Calculated properties

Y2C electride [R-3m] | B3LYP | computed least direct gap: 0.66 eV
InI [Cmcm] | MS2 | volume: 36.0 Å³ per atom [expt.: volume = 37.35 Å³/atom (diffraction)]
tetragonal palladium sulfide | GGA-PBEsol | lattice constant a: 6.403 Å | lattice constant c: 6.579 Å [expt.: a = 6.429, c = 6.608 Å (PdS type, tP16)]
zinc-blende gallium phosphide | PBE0 | Debye temperature: 454 K [expt.: Debye temperature = 460 K (zincblende, 300 K)]